DFT results

[DFT-PBEsol] β-manganese(IV) oxide, +0.75% (001) biaxial strain: calculated VBM–CBM gap = 0.00 eV [expt.: unstrained MnO2 (P42/mnm): band gap 0.26 eV (powder)]
[PET-OMat-S (machine-learned potential)] Tb3ZrAs4 (Cmmm): ΔHf = -1.43 eV/atom
[DFT-r2SCAN] InCaF6 (No. 225), -1.5% (001) biaxial strain: strain energy = 5.217 meV/atom, mean in-plane stress (negative in compression) = -2.357 GPa
[r2SCAN+D3(BJ)] Al2Se3S2 (No. 8): V/N = 23.3 Å^3/atom
[DFT-PBEsol] SrTiV2O8 (P-3m1), +2.4% biaxial strain in the (11-20) plane: strain energy = 5.777 meV/atom, mean in-plane stress (negative in compression) = 2.852 GPa
[DFT-r2SCAN] InAg2F5 (No. 63), +0.5% (010) biaxial strain: longest F bond length in the first coordination shell = 2.423 Å
[DFT-r2SCAN] NbTiSi2As2 (No. 99): electronic density of states near the Fermi level (within about 0.2 eV) = 0.293 states/eV per atom, G_Hill = 105.5 GPa, VRH Young's modulus = 255.4 GPa, C11 = 281.0 GPa, C12 = 85.71 GPa, C13 = 71.22 GPa
[SevenNet-0+D3(BJ) (machine-learned potential)] magnesium diarsenate (No. 2): G_Hill = 43.79 GPa, VRH Young's modulus = 113.6 GPa, highest phonon frequency at q = 0 for the cell used in the calculation = 982.0 cm⁻¹, νH = 0.297, isotropic aggregate VP = 6.245 km/s, transverse acoustic velocity vT in polycrystalline form = 3.357 km/s
[DFT-HSE06] potassium hexabromostannate(IV) (No. 225), lattice fixed to that of K2SnCl6: calculated VBM–CBM gap = 1.84 eV
[DFT-HSE06] Li2C2N2SeS (No. 1), ordered P1 structure with 67% unlike-atom pairs: ΔHf = -0.34 eV/atom
[PBEsol+DMFT] V2MoAl (P42/mmc): largest lasting magnetic moment of any d shell in the paramagnetic regime = 0.406 μB, maximum equal-time d-shell moment = 1.927 μB, mass enhancement factor = 1.335
[r2SCAN+D3(BJ)] C4H12Br4CuN2 (No. 15), under 12 GPa pressure: calculated VBM–CBM gap = 0.60 eV